First-principles data

formula & space group & case & functional & remark & result & measured \\
\hline
Ta4Au & Fmmm & -1% biaxial strain in the (010) plane & GGA-PBEsol & without LO-TO splitting & top optical phonon 170 cm⁻¹ & - \\
GeSiN$_{2}$O & Cm & - & LDA & - & computed band gap 3.74 eV & - \\
TiRuTe & F$\bar{4}$3m & using the TiFeTe cell parameters & r²SCAN & - & mean distance to the nearest neighbour 2.530 Å; mean distance from the Ru site to its 8 nearest neighbours 2.530 Å & - \\
VS2 & R-3m & +1.6% biaxial strain in the (0001) plane, other dimensions held & PBEsol+SOC & - & density of states within about 0.2 eV of the Fermi level 0.641 states/eV per atom; largest spin moment on one atom 0.418 μB; largest orbital moment on one atom, in size 0.005 μB & - \\
calcium fluoroberyllate & I4$_{1}$/a & applied [110]–[001] shear of +5.4% & LDA & - & computed smallest direct gap 7.778 eV & - \\
TaP & I41md & -2.4% uniaxial strain along [001] & PET-MAD-S 1.6 (machine-learned potential) & without LO-TO splitting & top optical phonon 397 cm⁻¹ & unstrained TaP (I41md): highest zone-centre phonon 411 cm⁻¹ (single crystal, Raman at room temperature) \\
ordered Hf$_{0.25}$Zr$_{0.75}$Se$_{0.25}$Te$_{1.75}$ & Pm & - & rVV10 & - & lowest optical phonon at the zone centre (negative if imaginary) 23.47 cm⁻¹ & - \\
BaAg$_{2}$Br$_{8}$ & I422 & -1% strain applied along the [110] axis & PET-MAD-S 1.6 (machine-learned potential) & doubtful: it relaxed to a cell whose proportions differ from the given one's by over 8% & energy relative to the unstrained cell 0.222 meV/atom; uniaxial stress, positive in tension -0.210 GPa & - \\
Fr$_{3}$ScF$_{6}$ & I4/m & using the Fr$_{3}$LuF$_{6}$ cell parameters & GGA-PBEsol & without LO-TO splitting & top optical phonon 464 cm⁻¹ & - \\
AlSiTe$_{3}$ & C2/m & +1.5% equibiaxial strain in (001), other strain components zero & GW (G0W0 from HSE06) & - & computed band gap 1.91 eV & - \\
Y$_{2}$In & P6$_{3}$/mmc & - & r²SCAN & - & lowest optical phonon at the zone centre (negative if imaginary) 67.72 cm⁻¹ & - \\
Ba$_{2}$InBiO$_{6}$ & R$\bar{3}$ & - & MACE-MPA-0 (machine-learned potential) & doubtful: the cell is unstable against strain in DFT & elastic constant C11 153.9 GPa; elastic constant C12 113.2 GPa; elastic constant C13 64.82 GPa; elastic constant C33 178.1 GPa; elastic constant C44 35.45 GPa & - \\
ordered Sn$_{0.25}$Ge$_{0.5}$Si$_{0.25}$ & Pmm2 & - & LDA & - & computed band gap 0.00 eV & - \\
Ag$_{2}$In & Pmmn & - & AM05+SOC & doubtful: it includes the strain energy of another functional's geometry & energy of formation -0.04 eV per atom & - \\
LaAg$_{5}$ & P6/mmm & - & r²SCAN & - & volume 21.2 Å³ per atom & - \\
Ti6Si2P & P-62m & - & HISS & - & computed band gap 0.00 eV & - \\
VInO$_{2}$ & R$\bar{3}$m & - & MACE-MPA-0 (machine-learned potential) & without LO-TO splitting & top optical phonon 526 cm⁻¹ & - \\
TaMo8 & I4/mmm & - & GGA-PBEsol & - & density of states within about 0.2 eV of the Fermi level 0.519 states/eV per atom & - \\
ordered In$_{0.75}$Ga$_{0.25}$Se$_{0.75}$S$_{0.25}$ & R3m & applied [1$\bar{1}$00]–[0001] shear of +3% & rVV10 & doubtful: the gap is so narrow that the bands may be crossed or inverted & computed smallest direct gap 0.066 eV & - \\
SiRu$_{2}$O$_{6}$ & P$\bar{3}$1m & - & SevenNet-l3i5 (machine-learned potential) & without LO-TO splitting & top optical phonon 827 cm⁻¹ & - \\
Bi$_{4}$As$_{2}$S$_{3}$ & P$\bar{3}$m1 & - & LDA & doubtful & hole mass (harmonic mean over directions) 0.202 m_e & - \\
MoOBr$_{2}$I$_{2}$ & C2/m & (001) biaxial strain, ε = -0.75% & rVV10 & - & lowest optical phonon at the zone centre (negative if imaginary) 35.15 cm⁻¹ & - \\
CaIrAl4Si2 & P4/mmm & - & r2SCAN-L & - & volume 17.8 Å³ per atom & - \\
Nb2S & P4/nmm & - & GFN1-xTB (tight binding) & doubtful: it relaxed to a cell whose proportions differ from the given one's by over 8% & lowest optical phonon at the zone centre (negative if imaginary) 53.24 cm⁻¹ & - \\
ordered Sn$_{0.25}$Ge$_{0.25}$Si$_{0.5}$O$_{2}$ & Cmm2 & - & GGA-PBEsol & - & transverse speed of sound in a polycrystal 5.074 km/s; elastic Debye temperature 799.1 K & - \\
ordered GeTe$_{0.25}$Se$_{0.75}$ & R3m & - & GGA-PBEsol & - & density 5.833 g/cm³; mean distance to the nearest neighbour 2.667 Å; lattice constant a 7.977 Å; lattice constant c 10.15 Å; mean distance from Te to its 6 nearest neighbours 2.871 Å; mean distance from Se to its 6 nearest neighbours 2.867 Å & - \\
BeHg$_{2}$ZnTe$_{4}$ & Pmm2 & - & MACE-MPA-0 (machine-learned potential) & - & shear modulus (Hill average) 17.44 GPa; Young's modulus (Hill average) 45.80 GPa; Poisson's ratio (Hill average) 0.313; longitudinal speed of sound in a polycrystal 3.129 km/s; transverse speed of sound in a polycrystal 1.632 km/s; elastic Debye temperature 172.6 K & - \\
L12 trinickel aluminide & - & (110) biaxial strain, ε = +3.6% & HSE & - & volume 11.7 Å³ per atom & - \\
Mg$_{2}$LaAg & F$\bar{4}$3m & - & r²SCAN & doubtful & Drude plasma energy (mean over directions) 2.390 eV & - \\
Nb$_{4}$Ta$_{3}$Mo$_{2}$ & P$\bar{3}$m1 & using the Nb$_{4}$W$_{3}$Mo$_{2}$ cell parameters & HISS & - & computed band gap 0.00 eV & - \\
HfSnO$_{4}$ & I4$_{1}$/amd & - & PET-OMAD-S (machine-learned potential) & - & volume 12.9 Å³ per atom & - \\
white tin (tin) & - & (100) biaxial strain, ε = +1.6% & MACE-MPA-0 (machine-learned potential) & - & volume 28.8 Å³ per atom & unstrained Sn (I41/amd): volume 27.06 Å³/atom (298 K, diffraction) \\